DFT results

With DFT (PBE), we obtain for a two-dimensional crystal of CdMnCl4 (+2% in-plane uniaxial strain perpendicular to the shortest lattice vector) an electron affinity of 4.27 eV.
In the lab, CsPbI3 (Pnma) shows a volume of 44.39 Å³/atom (293 K, diffraction). With DFT (PBEsol), we obtain for alpha-CsPbI3 a volume of 49.1 Å³/atom.
Calculations on orthorhombic SnSi2Ge3 (Imm2, No. 44) with DFT (PBE) (remark: doubtful: the gap is so narrow that the bands may be inverted) yield a mean electron mass of 0.12 m_e.
With HSEsol, we obtain for trigonal Zn3S2Te (P3m1, No. 156) ((0001) in-plane biaxial strain of +1%) a theoretical band gap of 1.30 eV.
Calculations on trigonal Hf2ZrC2N (P3m1, No. 156) with RPBE (remark: doubtful: it includes the strain energy of another functional's geometry) yield an energy of formation of -1.21 eV/atom.
Calculations on orthorhombic TaMoW2 (Pmmm, No. 47) with r2SCAN meta-GGA yield a density of states within about 0.2 eV of the Fermi level of 0.376 states/eV per atom and a mean Fermi velocity of 7.721 10⁵ m/s.
With SCAN, we obtain for hexagonal Li2MnV3O8 (P6_3mc, No. 186) (under +3% shear between [1-100] and [0001]) a largest spin moment on one atom of 4.165 μB.
Calculations on tetragonal ordered Ba0.5Sr0.5TiO3 (P4/mmm, No. 123) with rigid-ion Morse (force field) yield an elastic constant C44 of 126.5 GPa, a Poisson's ratio (Hill average) of 0.268, a longitudinal speed of sound in a polycrystal of 7.175 km/s, a transverse speed of sound in a polycrystal of 4.038 km/s and an elastic Debye temperature of 577.1 K.